{"formula": "ScAuGe", "sg": "#186", "case": "under biaxial strain of +3% in the (11-20) plane, other dimensions fixed", "xc": "DFT (r2SCAN)", "average nearest-neighbor distance [Å]": 2.720, "shortest Ge–X distance (X in the first shell) [Å]": 2.645, "longest Ge–X distance (X = first-shell neighbor) [Å]": 3.380}
{"formula": "Cs2CuInBr6", "sg": "#139", "case": "under biaxial strain of +1.5% in the (110) plane, other dimensions fixed", "xc": "DFT (PBE)", "average nearest-neighbor distance [Å]": 2.828, "shortest Cu–X distance (X in the first shell) [Å]": 2.350, "longest Cu–X distance (X = first-shell neighbor) [Å]": 2.350}
{"formula": "GeScGaSe4", "sg": "I-4m2", "case": "on the lattice of GeScSbSe4", "xc": "DFT (PBEsol)", "average nearest-neighbor distance [Å]": 2.695, "avg. NN distance at the Ga site (6 neighbors) [Å]": 2.747}
{"formula": "In3NTe3", "sg": "#189", "case": "cell parameters taken from Sc3NTe3", "xc": "DFT (PBEsol)", "average nearest-neighbor distance [Å]": 2.461, "average distance from the In site to its first coordination shell [Å]": 2.108}
{"formula": "CrRuCN", "sg": "#160", "case": "cell parameters taken from CrMoCN", "xc": "DFT (PBE)", "average nearest-neighbor distance [Å]": 1.988, "avg. NN distance at the Ru site (6 neighbors) [Å]": 2.199}
{"formula": "ordered InP0.5Sb0.5", "sg": "#123", "case": "cell parameters taken from In2AsSb", "xc": "DFT (PBEsol)", "average nearest-neighbor distance [Å]": 2.922, "avg. NN distance at the P site (6 neighbors) [Å]": 2.931}
{"formula": "cesium trichlorostannate", "sg": "#221", "case": "cell parameters taken from CsGeCl3", "xc": "DFT (PBEsol)", "average nearest-neighbor distance [Å]": 2.817, "avg. NN distance at the Sn site (6 neighbors) [Å]": 2.601}
{"formula": "In2GaAlAs4", "sg": "#160", "case": "-2.25% strain along [0001], no Poisson relaxation", "xc": "DFT (LDA)", "average nearest-neighbor distance [Å]": 2.471, "shortest Al–X distance (X in the first shell) [Å]": 2.419, "longest Al–X distance (X = first-shell neighbor) [Å]": 2.479}
{"formula": "Ag12Sn3Sb", "sg": "Pmm2", "case": "+1.6% uniaxial strain along [001], other dimensions held", "xc": "DFT (r2SCAN)", "average nearest-neighbor distance [Å]": 2.963, "shortest Sn–X distance (X in the first shell) [Å]": 2.966, "longest Sn–X distance (X = first-shell neighbor) [Å]": 3.103}
{"formula": "Ti2V2GeSi", "sg": "#99", "case": "cell parameters taken from Hf2V2GeSi", "xc": "DFT (PBE)", "average nearest-neighbor distance [Å]": 2.645, "average distance from the Ti site to its first coordination shell [Å]": 2.932}
{"formula": "TiTaO4", "sg": "#119", "case": "+3% strain along [100], no Poisson relaxation", "xc": "DFT (PBE)", "average nearest-neighbor distance [Å]": 2.007, "shortest O–X distance (X in the first shell) [Å]": 1.969, "longest O–X distance (X = first-shell neighbor) [Å]": 2.145}
{"formula": "LuVIn", "sg": "Fmm2", "case": "+1.5% biaxial strain in the (010) plane, other dimensions held", "xc": "DFT (PBEsol)", "average nearest-neighbor distance [Å]": 2.908, "shortest Lu–X distance (X in the first shell) [Å]": 2.979, "longest Lu–X distance (X = first-shell neighbor) [Å]": 3.652}
{"formula": "Hf2Zr3NbN6", "sg": "#156", "case": "[1-100], [0001] shear strain component = +1.2%", "xc": "DFT (PBEsol)", "average nearest-neighbor distance [Å]": 2.231, "shortest Hf–X distance (X in the first shell) [Å]": 2.215, "longest Hf–X distance (X = first-shell neighbor) [Å]": 2.303}
{"formula": "Ti5SiC6", "sg": "P31m", "case": "on the lattice of Sn5SiC6", "xc": "DFT (r2SCAN)", "average nearest-neighbor distance [Å]": 2.080, "avg. NN distance at the Ti site (4 neighbors) [Å]": 2.160}
{"formula": "zinc blende ZnS", "sg": "#216", "case": "[001], [110] shear strain component = +1.2%", "xc": "DFT (PBEsol)", "average nearest-neighbor distance [Å]": 2.316, "shortest Zn–X distance (X in the first shell) [Å]": 2.316, "longest Zn–X distance (X = first-shell neighbor) [Å]": 2.323}
{"formula": "Ti3W3Ru7", "sg": "#160", "case": "under biaxial strain of +2.4% in the (0001) plane, other dimensions fixed", "xc": "DFT (PBEsol)", "average nearest-neighbor distance [Å]": 2.614, "shortest W–X distance (X in the first shell) [Å]": 2.659, "longest W–X distance (X = first-shell neighbor) [Å]": 3.258}
{"formula": "In2Al2PBi3", "sg": "#25", "case": "cell parameters taken from In2Al2PSb3", "xc": "DFT (PBEsol)", "average nearest-neighbor distance [Å]": 2.563, "avg. NN distance at the Bi site (4 neighbors) [Å]": 2.751}
{"formula": "RbCuVN2", "sg": "#115", "case": "cell parameters taken from KCuVN2", "xc": "DFT (PBEsol)", "average nearest-neighbor distance [Å]": 2.125, "avg. NN distance at the Rb site (6 neighbors) [Å]": 2.872}
{"formula": "MgZnSc4O8", "sg": "F-43m", "case": "on the lattice of MgZnIn4O8", "xc": "DFT (r2SCAN)", "average nearest-neighbor distance [Å]": 2.106, "avg. NN distance at the Sc site (6 neighbors) [Å]": 2.153}
{"formula": "TaCrC2", "sg": "#166", "case": "cell parameters taken from TaWC2", "xc": "DFT (PBEsol)", "average nearest-neighbor distance [Å]": 2.177, "avg. NN distance at the Cr site (6 neighbors) [Å]": 2.158}
{"formula": "SnPbSSe", "case": "2D slab", "xc": "DFT (LDA)", "average nearest-neighbor distance [Å]": 2.647, "thickness excluding van der Waals radii [Å]": 2.741, "cell parameter a [Å]": 4.154, "avg. NN distance at the Pb site (3 neighbors) [Å]": 2.874}
{"formula": "Hg2ZnSe2Te", "sg": "#71", "case": "cell parameters taken from Cd2ZnSe2Te", "xc": "DFT (PBEsol)", "average nearest-neighbor distance [Å]": 2.764, "avg. NN distance at the Hg site (6 neighbors) [Å]": 2.873}
{"formula": "AgInSn2", "sg": "#187", "case": "-3% strain along [11-20], no Poisson relaxation", "xc": "DFT (r2SCAN)", "average nearest-neighbor distance [Å]": 2.883, "shortest In–X distance (X in the first shell) [Å]": 2.964, "longest In–X distance (X = first-shell neighbor) [Å]": 3.327}
{"formula": "YAg2GaH8", "sg": "I-4", "xc": "DFT (PBEsol)", "remark": "doubtful", "average nearest-neighbor distance [Å]": 1.809, "cell parameter a [Å]": 4.817, "lattice constant c [Å]": 10.34, "avg. NN distance at the Ga site (4 neighbors) [Å]": 1.668}
{"formula": "W2SeTe3", "sg": "P3m1", "case": "+2.4% uniaxial strain along [11-20], other dimensions held", "xc": "rev-vdW-DF2", "average nearest-neighbor distance [Å]": 2.680, "shortest Se–X distance (X in the first shell) [Å]": 2.574, "longest Se–X distance (X = first-shell neighbor) [Å]": 2.591}
{"formula": "SnZrSe4", "sg": "I-4", "case": "+3% biaxial strain in the (001) plane, other dimensions held", "xc": "DFT (r2SCAN)", "average nearest-neighbor distance [Å]": 2.551, "shortest Se–X distance (X in the first shell) [Å]": 2.550, "longest Se–X distance (X = first-shell neighbor) [Å]": 2.555}
{"formula": "SnGeS4", "sg": "P-3m1", "case": "on the lattice of SnGeSe4", "xc": "rVV10", "average nearest-neighbor distance [Å]": 2.623, "avg. NN distance at the S site (3 neighbors) [Å]": 2.623}
{"formula": "AuAgCd2", "sg": "#225", "xc": "DFT (PBEsol)", "average nearest-neighbor distance [Å]": 2.870, "cell parameter a [Å]": 6.629, "avg. NN distance at the Cd site (8 neighbors) [Å]": 2.870, "measured": "a = 6.646 Å (diffraction)"}
{"formula": "ordered Cd0.2Zn0.8Se", "sg": "#119", "case": "under biaxial strain of -3% in the (100) plane, other dimensions fixed", "xc": "DFT (PBEsol)", "average nearest-neighbor distance [Å]": 2.412, "shortest Se–X distance (X in the first shell) [Å]": 2.390, "longest Se–X distance (X = first-shell neighbor) [Å]": 2.565}
{"formula": "cubic spinel germanium(IV) nitride", "case": "+2% strain along [110], no Poisson relaxation", "xc": "DFT (PBE)", "average nearest-neighbor distance [Å]": 1.958, "shortest Ge–X distance (X in the first shell) [Å]": 1.927, "longest Ge–X distance (X = first-shell neighbor) [Å]": 2.031}
{"formula": "Sn2Pb3Si3", "sg": "R3m", "case": "+2% biaxial strain in the (0001) plane, other dimensions held", "xc": "DFT (PBE)", "average nearest-neighbor distance [Å]": 2.745, "shortest Pb–X distance (X in the first shell) [Å]": 2.730, "longest Pb–X distance (X = first-shell neighbor) [Å]": 2.992}
{"formula": "NiCuAl3", "sg": "#156", "case": "[1-100], [0001] shear strain component = +1.2%", "xc": "DFT (PBEsol)", "average nearest-neighbor distance [Å]": 2.427, "shortest Cu–X distance (X in the first shell) [Å]": 2.444, "longest Cu–X distance (X = first-shell neighbor) [Å]": 2.761}